Simulation summary

According to r2SCAN+rVV10, Hf4CN (space group Cmmm) has a bulk modulus of 198 GPa.
At the r²SCAN level, N4 Sc1 Zr4 (space group I4/m, No. 87) shows a spread of the superconducting gap over the Fermi surface in r2SCAN of 87 %, a coherence length without defects in r2SCAN of 34 nm, a London penetration depth without defects of 62 nm, a product of λ and the phonons' mean square energy in r2SCAN of 1258 meV² and a logarithmic mean energy of the phonons that couple in r2SCAN of 34.1 meV.
According to r²SCAN, In1 Ni2 O6 Pb1 (space group R3, No. 146) has a shear modulus of 62 GPa and a Young's modulus of 166 GPa.
According to isotropic Eliashberg theory in r2SCAN, Ag2 Pd6 S1 (space group Fm-3m, No. 225) has a superconducting temperature by isotropic Eliashberg theory of 0.0 K.
According to r2SCAN+rVV10, Cd2Zn2TeS3 (space group C2) has a theoretical band gap of 1.58 eV.
According to r2SCAN+U, γ-cobalt(II) metavanadate (space group P-1, No. 2) has a bulk modulus of 100 GPa.
At the HSE06 with independent particles level, Al1 La3 O6 (space group Ia-3, No. 206) (wavelength: 193) shows an absorption coefficient at 193 nm on HSE06's bands of 15.28 per μm and an electronic permittivity by independent particles on HSE06's bands of 3.72.
According to vdW-DF-cx, S4 Sc3 (space group R3m, No. 160) has a net moment of 0.00 μB/atom.
According to r2SCAN+rVV10, Mg2 S3 Zn1 (space group Cc, No. 9) (remark: without LO-TO splitting) has a top optical phonon of 362 cm-1.
According to r²SCAN, the (0 1 0) surface of Bi1 Nb5 (space group Cmmm, No. 65) has a work function of 3.90 eV.
At the r²SCAN level, the (1 1 0) surface of thallium gallium ditelluride (space group I4/mcm, No. 140) (remark: may be polar) shows a surface energy of 0.46 J/m2.
At the r²SCAN level, the (110) surface of Rh5Pt4 (space group I4/mmm) shows a surface energy of 2.31 J/m2.
At the r2SCAN+rVV10 level, Hf3 O8 Si1 (space group I-42m, No. 121) shows a net moment of 0.00 μB/atom.
According to r²SCAN, the (100) surface of Ba4P2O (space group P21/c) has a surface energy of 0.46 J/m2.
According to HSE06, As1 Cu1 Ge1 Se1 (space group Pmn2_1, No. 31) has a theoretical band gap of 0.35 eV.
At the a learned potential, in random cells that it relaxed and DFT didn't level, C15 HfW2 (space group Fd-3m, No. 227) (pair: Hf W) shows an ordering energy by a learned potential, in cells that it relaxed and DFT didn't of 496 meV per atom.
According to r²SCAN, Bi4 Sn1 Te7 (space group P-3m1, No. 164) has an electron-phonon coupling λ with 0.1 holes per atom in r2SCAN of 1.05, a logarithmic mean energy of the phonons that couple with 0.1 holes per atom in r2SCAN of 7.3 meV, a superconducting temperature by anisotropic theory with 0.1 holes per atom in r2SCAN of 7.3 K and a superconducting temperature with 0.1 holes per atom in r2SCAN of 6.6 K.
At the r²SCAN level, B1 V2 (space group I4/mcm, No. 140) shows a shear modulus of 208 GPa and a Young's modulus of 490 GPa.
According to r²SCAN, Ag4 O4 S1 Te1 (space group P2_13, No. 198) has a bulk modulus of 44 GPa.
According to r²SCAN, Cu2 Ge1 Mg1 S3 Se1 (space group Cm, No. 8) has a lattice thermal conductivity along a at 300 K by the Boltzmann equation in r2SCAN of 5.74 W/(m K), a lattice thermal conductivity along b at 300 K by the Boltzmann equation in r2SCAN of 5.38 W/(m K), a lattice thermal conductivity along c at 300 K by the Boltzmann equation in r2SCAN of 5.27 W/(m K), a free path beyond which half of the heat is carried at 300 K by the Boltzmann equation in r2SCAN of 142.7 nm, a mean lattice thermal conductivity with one isotope of each element at 300 K by the Boltzmann equation in r2SCAN of 5.45 W/(m K) and a share of the heat-carrying phonons' scattering that is by four-phonon collisions at 300 K by the Boltzmann equation in r2SCAN of 12.5 %.
According to HSE06, Mg5 S4 Se1 (space group R-3m, No. 166) has a net moment of 0.00 μB/atom.
According to r²SCAN, Sc10Al4O3 (space group I4/mmm) has a phonon-limited resistivity at 300 K along the best direction in r2SCAN, with any correction for spin-orbit coupling of 62.06 μΩ cm.
At the r2SCAN+rVV10 level, CuHf4N3 (space group R-3m) shows a volume of 13.1 Å³/atom.
At the r²SCAN level, LaGdO2 (space group R-3m) (remark: without scattering by electrons or spins; metallic, and in good metals electrons carry most of the heat; the lattice part leaves out scattering by electrons, so may be too high) shows a lattice thermal conductivity along a at 300 K by the Boltzmann equation in r2SCAN of 31.67 W/(m K), a lattice thermal conductivity along b at 300 K by the Boltzmann equation in r2SCAN of 31.67 W/(m K), a lattice thermal conductivity along c at 300 K by the Boltzmann equation in r2SCAN of 21.22 W/(m K), a mean lattice thermal conductivity with one isotope of each element at 300 K by the Boltzmann equation in r2SCAN of 30.44 W/(m K) and a lattice thermal conductivity in its best direction at 300 K by the Boltzmann equation in r2SCAN of 31.67 W/(m K).
According to r²SCAN, TaB (space group Cmcm) has a resistivity times mean free path of 14.6 10⁻¹⁶ Ω m², a resistivity times mean free path, along the best axis of 12.9 10⁻¹⁶ Ω m², a resistivity times mean free path, along the worst axis of 19.3 10⁻¹⁶ Ω m² and a spin polarisation of the current, negative for the minority spin of 0.00 %.
At the r²SCAN level, the (0 0 1) surface of Ge1 Mg3 N4 Sr1 (space group Cm, No. 8) (remark: may be polar) shows a surface energy of 1.39 J/m2.
At the r²SCAN level, ScNbGaC (space group P63mc) shows a logarithmic mean energy of the phonons that couple of 18.6 meV and a product of λ and the phonons' mean square energy in r2SCAN of 329 meV².
At the r²SCAN level, the (1 1 0) surface of Mg1 Ni2 Sb1 (space group Fm-3m, No. 225) (treated as non-magnetic) shows a surface energy of 0.85 J/m2.
According to PBEsol, with HSE06's band energies, InAlTe3 (space group Cc) has a momentum relaxation time of holes of 14 fs, a hole mobility from full matrix elements, along the best axis of 81 cm²/(V s), a size of the Seebeck coefficient with 10¹⁸ holes per cm³, by that model of 460 μV/K, a holes' density-of-states mass on HSE06's bands of 0.99 mₑ, a weighted electron mobility, the mobility times the density-of-states mass to the power 3/2 of 53 cm²/(V s) and a weighted hole mobility, the mobility times the density-of-states mass to the power 3/2 of 41 cm²/(V s).
According to r2SCAN+U, CrO(OH) (space group Pmn21) has a volume of 7.8 Å³/atom. Measurements on it find a volume of 7.70 Å³/atom (diffraction).
According to r²SCAN, Cl1 In5 S5 (space group P2_1/m, No. 11) has a theoretical band gap of 1.53 eV.
At the r²SCAN level, the (10-10) surface of catangasite (calcium tantalum gallium silicate) shows a surface energy of 1.03 J/m2.